compound & space group & system & functional & remark & result & observed \\
\hline
Ir3SnPb2 & R32 & - & DFT-r2SCAN & - & calculated band gap 0.00 eV & - \\
Tl₃H₂Br & Immm & at 1.5 GPa & DFT-PBEsol & - & lattice constant b 5.947 Å; density 9.184 g/cm³; mean distance from the Br site to its 6 nearest neighbours 3.145 Å & - \\
Ti2MoZr6N3 & C2/m & -3% uniaxial strain along [010] & PET-MAD-S 1.6 (machine-learned potential) & - & lowest optical phonon at the zone centre (negative if imaginary) 83.63 cm⁻¹ & - \\
Sn₂GeSi₇ & Imm2 & - & rev-vdW-DF2 & - & volume 23.5 Å³ per atom & - \\
Nb₅Ta & Cmmm & - & PET-OMat-S (machine-learned potential) & - & volume 18.3 Å³ per atom & - \\
BaNa₄As₂ & R-3m & - & r2SCAN+D4 & - & volume 26.8 Å³ per atom & - \\
CdMgTe₂ & P-4m2 & -1.5% biaxial strain in the (001) plane & DFT-r2SCAN & - & energy relative to the unstrained cell 2.061 meV/atom; mean in-plane stress, positive in tension -0.617 GPa & - \\
AgBaGe₃ & I4mm & - & HSE12 & without LO-TO splitting & highest zone-center phonon frequency 210 cm⁻¹ & - \\
Ag₂PdTi & Pmmn & - & EAM (force field) & - & bulk modulus 129 GPa & - \\
GaInMg₄P₂N₈ & Pm & - & DFT-r2SCAN & - & lowest optical phonon at the zone centre (negative if imaginary) 126.1 cm⁻¹; mean electronic relative permittivity 4.525; long-wavelength refractive index (mean over directions) 2.127 & - \\
GeCu₂O₄ & Fddd & -1% biaxial strain in the (110) plane & DFT-PBEsol & doubtful: it relaxed to a cell whose proportions differ from the given one's by over 8% & calculated band gap 0.00 eV & - \\
Fe₂Mn₂ZrHfP₄ & C222 & - & TM & - & calculated band gap 0.00 eV & - \\
ScMg₆Ca & P-6m2 & - & PET-OMat-S (machine-learned potential) & - & lowest optical phonon at the zone centre (negative if imaginary) 88.07 cm⁻¹ & - \\
MgZn4S3Te2 & R3m & - & HSEsol & - & calculated smallest direct gap 1.181 eV; hole mass (harmonic mean over directions) 0.398 m_e & - \\
AlRh₂Si₂ & P-3m1 & - & optB86b-vdW & - & density of states within about 0.2 eV of the Fermi level 0.223 states/eV per atom & - \\
GaInPAs & P3m1 & - & r2SCAN+D3(BJ) & - & formation energy -0.40 eV per atom & - \\
TaHf₂N₂ & R-3m & - & DFT-HSE06 & - & volume 13.3 Å³ per atom & - \\
ScHf₂N & P6₃/mmc & - & r2SCAN+SOC & - & formation energy -0.96 eV per atom & - \\
Ca₂SeS & R-3m & - & mBJ & - & calculated band gap 3.03 eV & - \\
TiPd3Au2 & Cmmm & - & DFT-PBEsol & - & formation energy -0.47 eV per atom & - \\
AlB2-type yttrium diboride & - & - & WC & - & density of states within about 0.2 eV of the Fermi level 0.328 states/eV per atom; mean Fermi velocity 5.996 10⁵ m/s & - \\
Pb2AlNbO6 & Fm-3m & - & DFT-PBEsol & - & mean electron effective mass 0.56 electron masses & - \\
Ir₂AgSc₃ & P-3m1 & - & DFT-PBEsol & - & density 10.15 g/cm³; mean distance to the nearest neighbour 2.791 Å; lattice constant a 4.580 Å; lattice constant c 5.648 Å; mean distance from Ir to its 8 nearest neighbours 2.804 Å; mean distance from Ag to its 8 nearest neighbours 2.828 Å & - \\
NiCo3 & Pm-3m & - & LAK & - & density of states within about 0.2 eV of the Fermi level 0.582 states/eV per atom; mean Fermi velocity 4.324 10⁵ m/s; spin polarisation near the Fermi level -63.37 %; largest spin moment on one atom 2.058 μB & - \\
L21 AlRu₂Ta & - & - & DFT-r2SCAN & without LO-TO splitting & highest zone-center phonon frequency 307 cm⁻¹ & - \\
AlZnScO₄ & R3m & +1.2% uniaxial strain along [0001] & rVV10 & - & volume 11.3 Å³ per atom & - \\
ZnSc₂Si₂ & P4/mbm & - & SG4 & - & formation energy -0.77 eV per atom & - \\
MgAgCl3 & R-3 & - & r2SCAN+D3(BJ)-ATM & without LO-TO splitting & highest zone-center phonon frequency 298 cm⁻¹ & - \\
SnNbS₂Se₂ & P-3m1 & - & DFT (LDA) & - & density of states within about 0.2 eV of the Fermi level 0.347 states/eV per atom & - \\
cubic boron arsenide & F-43m & - & AFQMC & - & bulk modulus 144 GPa & bulk modulus 148 GPa (zinc blende) \\
monoclinic zinc tungstate & - & +2% uniaxial strain along [010] & DFT-HSE06 & - & calculated smallest direct gap 4.546 eV; energy relative to the unstrained cell 1.585 meV/atom; uniaxial stress, positive in tension 2.202 GPa & - \\
Ni₂FeTe₄ & C2/m & at 2.5 GPa & DFT-r2SCAN & - & longest distance from Te to its first shell of neighbours 2.688 Å; change in volume -2.687 % & - \\